DFT results

crystal  space group  case  theory  result  observed
monoclinic ZrMo2O8  C2/m, #12  -  r²SCAN+D3(BJ)  atomic volume 14.5 Å³ per atom  ZrMo2O8 (C2/c): volume = 13.00 Å³/atom (diffraction)
KLaTi2O6  P4/mmm  -  MACE-MPA-0 (machine-learned potential)  Hill shear modulus 98.07 GPa; polycrystalline Young's modulus (Hill) 249.2 GPa; elastic stiffness coefficient c11 307.5 GPa; elastic stiffness coefficient c12 103.9 GPa; elastic stiffness coefficient c13 122.2 GPa; elastic stiffness coefficient c33 320.4 GPa  -
rhombohedral B3Al5As3Bi5  R3m, #160  using the B3Al5As3Sb5 cell parameters  hybrid DFT (HSE06)  calculated band-gap energy 0.00 eV  -
rhombohedral Fe3SnGe  R-3m, #166  parallel (FM) spin order  DFT (PBEsol)  magnetic moment per atom 1.13 μ_B/atom  -